Simulation summary

When the (110) face of c-boron phosphide (6.4 Å slab) is calculated with LDA, the theoretical bandgap is 0.5 eV. In experiments on bulk BP (F-43m), the band gap is 2.0 eV (300 K).
When ScSbSeTe2 (R3m) is calculated with HSEsol, the theoretical bandgap is 0.8 eV.
When the (100) surface of In5As2Sb3 (I-4m2) (6.9 Å film) is calculated with LDA, the theoretical bandgap is 0.2 eV. Experimentally, bulk InAs0.4Sb0.6 (alloy, F-43m) has an optical gap of 0.1 eV (298 K, approximate composition of gap minimum; may be raised by Moss-Burstein shift, optical absorption).
We ran PBE0 on Al5AsSbP3 (Pm) and found that its theoretical bandgap is 2.1 eV.
We ran r2SCAN on PdNiSi2 (Pmn21) and found that its theoretical bandgap is 0.0 eV.
When CaMg3F8 (Pm-3m) is calculated with PBE, the theoretical bandgap is 6.4 eV.
We ran HSEsol on ZrAsBr (P3m1) and found that its theoretical bandgap is 2.0 eV.
We ran r²SCANh on Na2ClF (P4/mmm) and found that its theoretical bandgap is 6.8 eV.
When InAlSb2 (R3m) is calculated with PBEsol (remark: doubtful: the gap is so narrow that the bands may be crossed or inverted), the theoretical bandgap is 0.1 eV.
We ran GW (G0W0@PBE) on Ti2Pt2SiGe (P-4m2) and found that its theoretical bandgap is 1.3 eV.
When GeSn5N8 (Pm) is calculated with HSE06@PBE, the theoretical bandgap is 1.4 eV.
When the (0001) face of α-gallia (6.7 Å slab) is calculated with PBE+D4, the theoretical bandgap is 3.1 eV. As measured, bulk Ga2O3 (α, corundum, R-3c) has a band gap of 5.1 eV.
We ran r2SCAN on FeOCl-type titanium nitride iodide and found that its theoretical bandgap is 0.0 eV.
When a 2D slab of CdSn5O6 (Pmm2) (1 monolayer) is calculated with rVV10, the theoretical bandgap is 1.5 eV.
When Ge2BiSbTe5 (Cm) is calculated with optB88-vdW (remark: doubtful: the gap is so narrow that the bands may be crossed or inverted), the theoretical bandgap is 0.1 eV.
We ran LDA on the (010) face of Nb2AsP (Imm2) (15.3 Å slab) and found that its theoretical bandgap is 0.0 eV.
When BaNCSCl (P21/m) is calculated with HSE06@PBE, the theoretical bandgap is 5.2 eV.
We ran PBE0@PBE on the (111) surface of C (Fd-3m) (16.5 Å film, hydrogen-capped) and found that its theoretical bandgap is 3.9 eV. Measurements on bulk C (diamond, Fd-3m) find a band gap of 5.47 eV (300 K).
We ran r2SCAN on the (11-20) face of TiTaRu4Al2 (R-3m) (8.6 Å slab) and found that its theoretical bandgap is 0.0 eV.
We ran HSE03 on the (11-20) surface of CdZnS2 (R3m) (4.0 Å film) and found that its theoretical bandgap is 3.2 eV.
When BaSrHfTiO6 (P4/nmm) is calculated with HSE06, the theoretical bandgap is 3.3 eV.
When a 2D slab of 2H-tungsten disulphide (4-layer-thick film) is calculated with LDA, the theoretical bandgap is 1.1 eV. In experiments on WS2 (P63/mmc), the band gap is 2.73 eV (monolayer, two-photon absorption).
When the (110) face of Sc2AlN3 (I4/mmm) (11.0 Å slab) is calculated with r²SCANh, the theoretical bandgap is 1.8 eV.
We ran HSE06 on a (001) surface slab of hafnium titanate (approximately 7 Å thick, indexed in the unit cell of the ordered structure) and found that its theoretical bandgap is 4.7 eV.